Simulation summary

When Pd (Fm-3m) is measured, the volume is 14.71 Å³/atom (diffraction). hexagonal close-packed palladium was studied in MEAM (force field), where its volume equals 14.7 Å³/atom.
TbNi2Ge2 (I4/mmm) was studied in DFT-PBEsol, where its volume equals 15.6 Å³/atom.
In experiments on ZrF4 (P42/m), the volume is 12.04 Å³/atom (293 K, diffraction). Within rVV10, ZrF4 (zirconium(IV) fluoride) (Ccce) is found to have a volume of 12.4 Å³/atom.
Within r2SCAN+rVV10, Ni3Zr2 (Cmce) is found to have a volume of 15.0 Å³/atom.
CsHO (Cmc2_1) was studied in DFT-HSE06, where its volume equals 19.4 Å³/atom.
Within PBEsol+D3(BJ), BiLaO2I2 (P4mm) (remark: doubtful: it relaxed to a cell whose proportions differ from the given one's by over 8%) is found to have a volume of 23.2 Å³/atom.
Measurements on FeTe2 (Pnnm) find a volume of 21.44 Å³/atom (diffraction). pyrite-type iron ditelluride (Pa-3) was studied in DFT (LDA), where its volume equals 19.2 Å³/atom.
Within r2SCAN+D3(BJ), Sn3S4Se2 (R3) is found to have a volume of 24.1 Å³/atom.
As measured, HPbOI (Pnma) has a volume of 21.56 Å³/atom (diffraction). HPbOI (C2/m) was studied in DFT (LDA), where its volume equals 20.3 Å³/atom.
Within DFT-HSE06, PtAg8 (I4/mmm) is found to have a volume of 17.3 Å³/atom.
PbInAu4Sb2 (Fmmm) was studied in DFT-r2SCAN, where its volume equals 23.7 Å³/atom.
Within r2SCAN+rVV10, InPd3 (P6_3/mmc) is found to have a volume of 15.8 Å³/atom.
Within DFT-PBEsol, Co4Ir4Nb3Ti (Imm2) is found to have a volume of 13.4 Å³/atom.
Zn2PSb2As (Cc) was studied in DFT-PBEsol, where its volume equals 25.0 Å³/atom.
Within DFT-r2SCAN, Zn2TlCsSb2 (P-3m1) is found to have a volume of 32.9 Å³/atom.
Within SevenNet-0 (machine-learned potential), Ti2CaBaO6 (P4mm) is found to have a volume of 12.9 Å³/atom.